Computed values

RuPdNi2B2 in Fmm2 (-2.4% biaxial strain in the (010) plane) was studied in SevenNet-0 (machine-learned potential), where its volume equals 10.2 Å³ per atom. CuAl₂O₄ in Fd-3m was studied in CHGNet 0.3.0 (machine-learned potential), where its volume equals 9.7 Å³ per atom. As measured, it has a volume of 9.33 Å³/atom (diffraction). TiPt2S6 in R-3 (at 1.5 GPa) was studied in HSE06+D3, where its volume equals 18.5 Å³ per atom. Within r2SCAN+D3(BJ), EuOBr in P4/nmm is found to have a volume of 20.5 Å³ per atom. In experiments on it, the volume is 20.57 Å³/atom (diffraction). Hf₃Zr₃PdSb₂ in P-62m (biaxial ε∥ = +3%, (0001) plane) was studied in r2SCAN, where its volume equals 22.2 Å³ per atom. Co₂AlSi in Fm-3m (AFM, alternating (110) planes) was studied in PBEsol, where its volume equals 10.7 Å³ per atom. CdZnTe₂ in R3m (biaxial ε∥ = -2%, (0001) plane) was studied in PBEsol, where its volume equals 30.0 Å³ per atom. Ni₁₂SnSi₃ in P4/mmm was studied in BEEF-vdW, where its volume equals 11.4 Å³ per atom. Within PBEsol, CaSb₂O₆ in P4/mmm is found to have a volume of 13.3 Å³ per atom. In the lab, CaSb2O6 (P-31m) shows a volume of 13.27 Å³/atom (294 K, diffraction). Mg₃Hg₄STe₆ in R3m was studied in PBEsol, where its volume equals 32.5 Å³ per atom. YMn₂C₂ in I4/mmm was studied in PBEsol, where its volume equals 11.4 Å³ per atom. Ag₄SiGeS₆ in P1 was studied in r2SCAN, where its volume equals 21.6 Å³ per atom. Within AM05, Sn3CdS4 in P-43m is found to have a volume of 32.0 Å³ per atom. Within rVV10, C in R-3m (uniaxial [0001] strain of +0.5%) is found to have a volume of 9.1 Å³ per atom. Experimentally, unstrained C (Fd-3m) has a volume of 5.67 Å³/atom (diffraction). Within PBEsol, Ga₂TeSe₄ in I4/m (uniaxial [001] strain of +2%) is found to have a volume of 25.4 Å³ per atom. Within optB86b-vdW, LaNi₂B₂C in I4/mmm is found to have a volume of 11.6 Å³ per atom. Within r2SCAN, Ca₂YSe₃ in P-3m1 is found to have a volume of 25.1 Å³ per atom. C₄₈H₂₀Cl₄ in P-1 (at a pressure of 4 GPa) was studied in r2SCAN+D3(BJ), where its volume equals 8.7 Å³ per atom. As measured, C48H20Cl4 (P-1) at ambient pressure has a volume of 10.75 Å³/atom (200 K, diffraction). Within r2SCAN, VMo₈ in I4/mmm (biaxial ε∥ = +0.8%, (001) plane) is found to have a volume of 15.5 Å³ per atom. Mn₂Ru₃Zn in P-3m1 was studied in BEEF-vdW, where its volume equals 13.5 Å³ per atom. Cu3Ti-type Cu₃Sn was studied in HSE06, where its volume equals 14.4 Å³ per atom. As measured, Cu3Sn (Pmmn) has a volume of 14.05 Å³/atom (diffraction). Ir₄CuNi₃ in P-1 was studied in PBEsol, where its volume equals 12.6 Å³ per atom. TiNb3Co7Ni in R3m was studied in PBEsol, where its volume equals 12.1 Å³ per atom. Within r2SCAN, orthorhombic URe₂ is found to have a volume of 17.9 Å³ per atom. Experimentally, URe2 (Cmcm) has a volume of 18.12 Å³/atom (diffraction).